Computed values

norsethite BaMg(CO3)2 in No. 166; HSE06; theoretical band-gap energy 6.04 eV
cesium vanadium chloride CsVCl3 in No. 194; HSE06; theoretical band-gap energy 4.35 eV
cesium sodium silver chloride Cs2NaAgCl6 in No. 139; HSEsol; theoretical band-gap energy 1.30 eV
Bi2Se3 in Pnma; HSE06+D3; theoretical band-gap energy 1.49 eV; vs measured: Bi2Se3 (trigonal layered, R-3m): band gap 0.2 eV (optical measurement)
K2CuInCl6 in Fm-3m; HSE06; theoretical band-gap energy 1.26 eV
potassium praseodymium telluride KPrTe4 in No. 125; HSE06 (remark: 4f levels left out); theoretical band-gap energy 0.81 eV
lithium indium telluride Li5InTe4 in No. 82; HSEsol; theoretical band-gap energy 2.60 eV
Cs2Al2TeSe3 in C2/c; HSEsol; theoretical band-gap energy 2.77 eV